Calculated properties

When monoclinic Cs2CaV2O7 [P2_1/c, monoclinic] is calculated with r2SCAN+U, the energy of a vacancy of O in a face is 4.24 eV.
We ran the study of adsorption in HSE06+D4 (starting from r2SCAN's structures) on hexagonal Co3MnO8(10-10) surface [P6_3mc, hexagonal] and found that its adsorption energy of OH by HSE06+D4 is 1.30 eV.
When orthorhombic Ba3Ag4Cd4(112) surface [Immm, orthorhombic] is calculated with r2SCAN, the surface energy is 0.54 J/m².
We ran MS2 on tetragonal Pd15InBi4 [P4/mmm, tetragonal] and found that its net moment is 0.00 μB per atom.
When orthorhombic ZrTi2Bi [Cmcm, orthorhombic] is calculated with r2SCAN, the density is 8.10 g/cm³, the energy above competing phases is 86 meV/atom, the cohesive energy is 4.57 eV/atom and the states at Fermi level is 1.05 per eV per atom.
When cubic Co2ZrAl [Fm-3m, cubic] is calculated with r2SCAN+rVV10, the largest atomic moment is 1.24 μB, the magnetisation is 0.00 T, the size of the spin polarisation at Fermi level is 0.00 % and the lead of parallel spins over the best other order is -49 meV per magnetic atom. In the lab, Co2ZrAl (Fm-3m) shows a saturation moment per atom of 0.1975 μB.
We ran r2SCAN on cubic MgPd12Cd3 [Im-3m, cubic] and found that its net moment is 0.00 μB per atom.
When vacancy-ordered double perovskite Rb2SnBr6 is calculated with r2SCAN+rVV10, the shear modulus is 9 GPa and the Young's modulus is 23 GPa.
When monoclinic HfZr4O(40-1) surface [C2/c, monoclinic] is calculated with r2SCAN+rVV10, the work function is 3.41 eV.
When monoclinic Ti(SeO3)2 [P2_1/c, monoclinic] is calculated with HSE06, the theoretical band gap is 4.03 eV.
We ran r2SCAN+rVV10 on a neutral tellurium vacancy defect (v_Te) in trigonal Sn2Sb2Te5 [P-3m1, trigonal] and found that its change of the net moment by a vacancy is 0.00 μB.
We ran r2SCAN on monoclinic La4Ru [C2/m, monoclinic] and found that its density is 6.31 g/cm³, its energy above competing phases is 58 meV/atom, its cohesive energy is 4.59 eV/atom and its states at Fermi level is 1.09 per eV per atom.
When TmNiGe3 [Cmmm] is calculated with r2SCAN, the density is 8.48 g/cm³, the energy above competing phases is -4 meV/atom and the states at Fermi level is 0.24 per eV per atom.
When monoclinic Ag12Zn11In12WSe36 [Cm, monoclinic] is calculated with HSE06, the theoretical band gap is 0.00 eV.
We ran optB86b-vdW on LiHgPS4 [I-4] and found that its volume is 23.1 Å³ per atom.
We ran r2SCAN+rVV10 on monoclinic SnGeS3 [P2_1/c, monoclinic] and found that its energy of formation is -0.45 eV per atom.
We ran r2SCAN+rVV10 on orthorhombic SrMgF4 [Cmc2_1, orthorhombic] and found that its energy of formation is -4.08 eV per atom.
When RbCuZrTe3 [P21/m] is calculated with the study of doping limits (r2SCAN+rVV10, against HSE06's band edges), the n-type doping limit below the conduction-band bottom is -0.35 eV.
When tetragonal HfSiO4(100) surface [I4_1/amd, tetragonal] is calculated with r2SCAN, the adsorption energy of H on an anion is 1.71 eV.
When hexagonal Hf3Ni3Zn2 [P6_3/mcm, hexagonal] is calculated with r2SCAN, the energy of formation is -0.44 eV per atom.
When tetragonal LaRh4Ge6 [I-42m, tetragonal] is calculated with r2SCAN, the mean energy of a set of vacancies is 0.82 eV.
When monoclinic Sn3S4 [C2/m, monoclinic] is calculated with HSE06+D3, the theoretical band gap is 0.65 eV.
When a neutral tellurium vacancy defect (v_Te) in rhombohedral BiGeTe3 [R-3, rhombohedral] (tellurium-rich environment) is calculated with r2SCAN+D4, the defect formation energy is 1.25 eV.
We ran r2SCAN on rhombohedral Zr2Mn3Ni(01-15) surface [R-3m, rhombohedral] and found that its work function is 3.79 eV.